Compound	Symmetry	System	Method	Remark	Result	expt.
Al7NP3As3	R3m	-	PBEsol	-	heat of formation -0.47 eV/atom	-
Cu2SnCl6	R3	-1.5% biaxial strain in the (0001) plane	HSE06+D3(BJ)	-	volume 22.0 Å3/atom	-
InGa2As2Sb	Cm	-	r2SCAN	-	cell length a 18.43 Å; b lattice parameter 4.224 Å; c 8.483 Å; density ρ 5.439 g/cm^3; nearest-neighbor distance averaged over all atoms 2.536 Å; lattice angle β of the conventional cell 103.5 deg	-
AuAlS2	R-3m	-	SG4	-	elastic stiffness c13 56.40 GPa; elastic stiffness c33 356.9 GPa; elastic stiffness c44 11.16 GPa; Poisson's ratio from the Hill-averaged bulk and shear moduli 0.348; longitudinal sound speed in the polycrystalline material 4.471 km/s; polycrystalline transverse sound velocity 2.158 km/s	-
Ge4PbC3	P3m1	-	MACE-MPA-0 (machine-learned potential)	-	elastic stiffness c44 18.66 GPa; Poisson's ratio from the Hill-averaged bulk and shear moduli 0.327; longitudinal sound speed in the polycrystalline material 3.812 km/s; polycrystalline transverse sound velocity 1.934 km/s; Debye temperature derived from elastic moduli 252.3 K	-
Cs2NaAsBr2Cl4	I4/mmm	-	MACE-MPA-0 (machine-learned potential)	-	Debye temperature derived from elastic moduli 176.0 K	-
palladium diantimonide (PdSb2)	Pnnm	-	HSE06	-	lowest Γ-point phonon frequency excluding acoustic modes (imaginary reported as negative) 72.09 cm⁻¹	-
Hf2V2W3	R-3m	-	SevenNet-0 (machine-learned potential)	-	G_Hill 13.61 GPa; E_VRH 39.93 GPa; elastic stiffness c11 236.8 GPa; elastic stiffness c12 183.2 GPa; elastic stiffness c13 188.6 GPa; elastic stiffness c33 222.3 GPa	-
Ba2Te2SeS	P1	-	mBEEF	-	volume 37.8 Å3/atom	-
ordered CdS0.75Te0.25	Cm	-1% uniaxial strain along [100]	HSEsol+SOC	-	calculated band gap 1.16 eV	-
ZrHf2S2Se4	C2	-	HSE06	-	calculated Eg^dir 1.991 eV; direction-averaged hole mass mh (harmonic mean) 0.594 m_e	-
Pb7Se2Te5	C2/m	-	PBEsol	-	calculated Eg^dir 0.524 eV	-
LaNdRh4Pt6	Immm	-	PBEsol	-	volume 17.5 Å3/atom	-
NaBaAgSnTeS3	P1	-	SCAN	doubtful: it includes the strain energy of another functional's geometry	ΔE_mix vs. I-4 NaBaAgSnS4 and I-4 NaBaAgSnTe4 16.21 meV/atom	-
Ca2ZnNi2	Immm	-	r2SCAN	-	lowest Γ-point phonon frequency excluding acoustic modes (imaginary reported as negative) 104.4 cm⁻¹	-
Ba2MgV2O8	R-3m	-	PBEsol	-	heat of formation -2.68 eV/atom	-
chalcopyrite BeSiP2	-	-	r2SCAN	-	heat of formation -0.45 eV/atom	-
layered LCO	-	-	SCAN+rVV10	-	calculated band gap 2.32 eV	-
V2ZrN	Cmmm	-	rev-vdW-DF2	doubtful: it includes the strain energy of another functional's geometry	heat of formation -0.84 eV/atom	-
KSr2Nb3O10	P4/mmm	-	PBEsol	-	calculated band gap 1.53 eV	-
RaAl2Br6	R3	-	rev-vdW-DF2	-	volume 36.4 Å3/atom	-
Ba2BiNbO6	R-3	-	r2SCAN	-	calculated Eg^dir 2.457 eV	Ba2BiNbO6 (double perovskite, R-3): smallest direct gap 3.24 eV (film, UV-vis transmission and reflection)
tantalum hemicarbide (Ta2C)	R-3m	on the lattice of Hf2C	LDA	-	DOS near EF (about ±0.2 eV) 0.641 states/eV per atom; average electron speed at the Fermi level 2.988 10⁵ m/s	-
B20 PtAl	P213	-	HSE06	-	volume 14.5 Å3/atom	-